Simulation summary

## SnTi2Ca2O8 (C2/m), +3% uniaxial strain along [001]
r2SCAN results
computed smallest direct gap: 3.492 eV

## SnZrTi2S8 (P2/m)
PBE0 results
computed smallest direct gap: 1.875 eV

## PtSrO3 (P6322)
HSE06 results
computed smallest direct gap: 4.104 eV
hole mass (harmonic mean over directions): 2.124 m_e

## La2BaO4 (Cmcm), -0.75% uniaxial strain along [100]
vdW-DF-C09 results
computed smallest direct gap: 2.590 eV

## Sn2Zn2Rb3Cs (Pm)
HSE06 results
computed smallest direct gap: 0.947 eV

## In2Bi2Te3S3 (Pm)
HSE06+D3 results
computed smallest direct gap: 1.119 eV

## Cs3SbO4 (Imm2)
HSE06 results
computed smallest direct gap: 4.396 eV

## NaCs3Te4 (Immm), +1.6% uniaxial strain along [001]
LAK results
computed smallest direct gap: 1.200 eV

## C10H6In2F4N4 (C2/m)
HISS results
computed smallest direct gap: 4.981 eV

## Zn8HgBeSe6Te4 (C2)
r2SCANh results
computed smallest direct gap: 1.909 eV

## RbHg2ScTe4 (I222)
MGGAC results
computed smallest direct gap: 2.297 eV

## AlIn3O6 (Cmc21)
MS0 results
computed smallest direct gap: 1.265 eV

## Ag2ZnSiTe3S (P1)
HSE06 results
computed smallest direct gap: 1.783 eV
hole mass (harmonic mean over directions): 0.289 m_e

## ZnAg2S2 (P21/c)
HSE06 results
computed smallest direct gap: 1.684 eV

## cubic perovskite strontium lithium hydride
HSE06@PBE results
computed smallest direct gap: 4.048 eV

## Ag2CdSiSe3Te (Cm)
r2SCAN0 results
computed smallest direct gap: 2.121 eV

## TiCaGe2O7 (C2)
r2SCANh results
computed smallest direct gap: 4.654 eV

## Zn3Pb2STe4 (R3m), on the lattice of Cd2Zn3STe4
HSE06 results
computed smallest direct gap: 1.182 eV

## BiInCsH (P3m1), +2% biaxial strain in the (0001) plane
HSE06 results
remark: doubtful
computed smallest direct gap: 0.372 eV

## YCO (C2/m)
PBEsol results
computed smallest direct gap: 2.940 eV

## AuAg2K3As2 (C2/m), -1.2% biaxial strain in the (001) plane
r2SCAN results
computed smallest direct gap: 1.095 eV

## C22H12S4 (P-1), at 4 GPa
RS-DDH results
computed smallest direct gap: 2.484 eV

## GaInS3 (P61), at 3 GPa
r2SCAN results
computed smallest direct gap: 2.757 eV
expt.: GaInS3 (P61) at ambient pressure: band gap = 2.73 eV (imaging spectroscopic ellipsometry)

## C5H10N2O5 (C2/c), at 1 GPa
r2SCAN+D3(BJ) results
computed smallest direct gap: 5.325 eV

## Sb2Ga2SSe5 (Cm), +0.75% uniaxial strain along [001]
HSE06+D3 results
computed smallest direct gap: 1.151 eV
energy relative to the unstrained cell: 0.202 meV/atom
uniaxial stress, positive in tension: 0.434 GPa

## Mg2Cd2KAs3 (R-3m)
PBEsol0 results
computed smallest direct gap: 1.077 eV

## C12H4Br4Se2S4 (P-1), on the lattice of C12H4I4Se2S4
HSE06 results
computed smallest direct gap: 0.265 eV

## Cd2Zn8Se3STe6 (Pm)
SCAN0 results
computed smallest direct gap: 1.803 eV

## ZnBa3Se4 (R-3c), +0.8% uniaxial strain along [0001]
evGW@r2SCAN results
computed smallest direct gap: 3.205 eV
median energy of the optical transitions: 6.998 eV

## AuLiRb2H6 (I4/mmm)
RS-DDH results
computed smallest direct gap: 4.728 eV

## PbCaK2Br6 (Fm-3m)
rSCAN results
computed smallest direct gap: 4.156 eV

## C5Cl3MnO5Sn (P21/c)
optPBE-vdW results
computed smallest direct gap: 3.424 eV